formula; space group; experiment; functional; mean atomic volume [Å³/atom]
K2RaMnV2O8; P-3m1; -; r2SCAN+U; 15.2
Fe4Ir5Ga; No. 123; -; r2SCAN; 13.5
Ta4MnPt5; No. 123; -; r2SCAN; 15.8
CrFe5Al2; No. 139; -; r2SCAN; 12.5
D022-TiGa3; -; volume = 15.75 Å³/atom (diffraction); r2SCAN; 15.4
RbLiF3; No. 14; -; r2SCAN; 15.0
Pd8AuZn2; C2/m; -; r2SCAN; 14.8
MgPdAg; No. 8; -; r2SCAN; 16.3
Ba3Au2P4; No. 12; -; r2SCAN+rVV10; 24.7
K3Np3HfS8; R-3m; -; r2SCAN+rVV10; 27.6
Hf3CBi; Cmcm; -; r2SCAN; 18.8
BaIrPdGa2; No. 129; -; r2SCAN; 20.6